F6 Sn1 Sr1 (Fm-3m)
functional: DD-r²SCANH
calculated Eg^dir: 12.88 eV

lutetium oxyselenide (P-3m1), at the lattice parameters of Y2O2Se
functional: sX-LDA
calculated Eg^dir: 2.446 eV

cadmium cyanamide (I-4m2)
functional: HSE
calculated Eg^dir: 4.376 eV

Ga1 S1 Se2 Te1 Y1 Zn1 (P1), at the lattice parameters of ZnInGaSe2STe
functional: HISS
calculated Eg^dir: 3.171 eV

TiRuFeGe (F-43m)
functional: revTPSS
calculated Eg^dir: 0.317 eV

In1 N3 Sc2 (Pmmm)
functional: SCAN0
calculated Eg^dir: 2.851 eV

Cu4 S6 Si1 Sn1 (Cm)
functional: GW (G0W0@r²SCAN)
calculated Eg^dir: 0.838 eV
experiment: Cu2Sn0.5Si0.5S3 (alloy, Cc): band gap 1.4 eV

Sn2Zn3Te5 (I-4m2)
functional: HSE
calculated Eg^dir: 1.169 eV